When Be3HgTe4 in P-43m is calculated with r²SCAN (remark: without LO-TO splitting), the top zone-centre optical mode is 466 cm-1. When PbV2 in I4/mmm is calculated with PET-OMat-S (machine-learned potential), the heat of formation is 0.29 eV atom⁻¹. We ran PET-MAD-S 1.6 (machine-learned potential) on AsBi2SbY4 in P2/m (fixed Sc4AsSbBi2 cell) and found that its lowest Γ-point phonon frequency excluding acoustic modes (imaginary reported as negative) is 55.68 cm-1. When NO2TiY in I2_12_12_1 is calculated with PBEsol+DMFT, the maximum long-time d-shell magnetic moment in the paramagnetic phase is 0.011 μB and the largest instantaneous d-electron local moment is 1.258 μB. We ran MACE-MPA-0 (machine-learned potential) on Cd4S2SeTe in I-42m and found that its volume per atom is 29.6 Å3/atom. We ran r²SCAN on V3W in P4/mmm and found that its electron-phonon resistivity at 300 K is 17.3 uOhm cm. We ran GGA-PBEsol on CdMg2Ti in P4/mmm (remark: not the ground state) and found that its elastic stiffness constant C12 is 56.58 GPa, its elastic stiffness constant C13 is 56.71 GPa, its elastic stiffness constant C33 is 83.75 GPa, its elastic stiffness constant C44 is 55.96 GPa, its maximum site-projected spin moment is 0.540 μB and its intraband plasma frequency ω_p (isotropic average) is 3.987 eV. When Al5Ir4W in P4/mmm is calculated with OFR2, the heat of formation is -0.72 eV atom⁻¹. We ran HSE on CdHg6Se7 in R3m and found that its heat of formation is -0.38 eV atom⁻¹. We ran r²SCAN+D3(BJ) on AlBGa2P4 in R3m and found that its calculated lowest direct bandgap is 1.140 eV. When C3Hf2NTa2 in Pmmm is calculated with GGA-PBEsol, the bulk modulus B is 294 GPa. When Fe2Sb in P4/nmm is calculated with r²SCAN+rVV10, the net magnetization is 1.80 μB/atom. We ran GGA-PBEsol on Sr3Ca3Pt3Ag2Au in C2 and found that its bulk modulus B is 51 GPa. We ran GLLB-SC on Cl8Ge2Ti in C2/m (remark: doubtful) and found that its conduction-band effective mass is 1.32 m_0. When FeNb2V3 in R-3m ((0001) plane strained biaxially by +1.5%) is calculated with SCAN, the D(E) averaged from about 0.2 eV below to about 0.2 eV above E_F is 0.815 states/eV per atom. We ran HSE on ClK2NaO in P4/mbm and found that its calculated energy gap is 2.70 eV. We ran GGA-PBEsol on HgPbSTe in Cm and found that its volume per atom is 28.0 Å3/atom. We ran r²SCAN on ILaO4P2 in P4/mmm and found that its D(E) averaged from about 0.2 eV below to about 0.2 eV above E_F is 0.267 states/eV per atom. When cubic Cl2Sr ((001) plane strained biaxially by -4.5%) is calculated with optB88-vdW, the volume per atom is 26.7 Å3/atom. In the lab, unstrained Cl2Sr (Fm-3m) shows a volume of 28.30 Å³/atom (diffraction). We ran optB88-vdW on Ge4Ru3W in R3 and found that its heat of formation is -0.07 eV atom⁻¹. When As3B4Bi3In2 in P3m1 is calculated with GGA-PBEsol, the volume per atom is 21.6 Å3/atom. We ran HSE on CsO4Rb2Re in I-4 ((001) plane strained biaxially by +0.8%) and found that its calculated lowest direct bandgap is 3.387 eV, its total energy per atom referenced to zero strain is 0.395 meV atom⁻¹ and its mean biaxial stress (tension positive) is 0.342 GPa. We ran r²SCAN on Br6CsMgSb in P312 and found that its heat of formation is -1.46 eV atom⁻¹. When W (uniaxial strain ε = +0.5% along [111]) is calculated with GFN1-xTB (tight binding), the total energy per atom referenced to zero strain is 0.569 meV atom⁻¹ and the uniaxial stress (+ tensile, − compressive) is 2.032 GPa. When fluorite-type BaBr2 in Fm-3m is calculated with r²SCAN, the lowest Γ-point phonon frequency excluding acoustic modes (imaginary reported as negative) is 94.55 cm-1, the directionally averaged lattice thermal conductivity κ_L at 300 K is 1.922 W/(m K) and the directionally averaged lattice thermal conductivity at 300 K without isotope scattering is 1.928 W/(m K). When Al2AsGaP2 in P3m1 (at a pressure of 0.5 GPa) is calculated with GGA-PBEsol, the volume per atom is 21.0 Å3/atom. We ran r²SCAN on GaN4Sc2Y in R3m (fixed Sc2InGaN4 cell) and found that its lowest Γ-point phonon frequency excluding acoustic modes (imaginary reported as negative) is 106.4 cm-1, its relative permittivity ε_r (electronic contribution, averaged over directions) is 8.871 and its mean long-wavelength refractive index is 2.978. We ran rVV10 on orthorhombic CuGeO3 ((001) plane strained biaxially by +1%) (remark: not the ground state) and found that its lowest Γ-point phonon frequency excluding acoustic modes (imaginary reported as negative) is 55.04 cm-1. We ran r²SCAN+D3(BJ) on As2OSe2 in C2/m and found that its crystallographic density D_x is 5.150 g/cm3, its average nearest-neighbor distance is 2.166 angstrom, its cell length a is 10.87 angstrom, its b-axis length is 3.935 angstrom, its unit-cell edge length c is 9.991 angstrom and its lattice parameter β (conventional cell) is 102.3 degrees. We ran HSE on Sr2O5I in C2 and found that its calculated energy gap is 0.00 eV. We ran GGA-PBEsol on Ca4Mg4Sn3Ge in I4mm and found that its volume per atom is 25.9 Å3/atom. When InN4Sc3 in Pm-3m (at a pressure of 6 GPa) is calculated with evGW@r²SCAN, the calculated energy gap is 1.17 eV.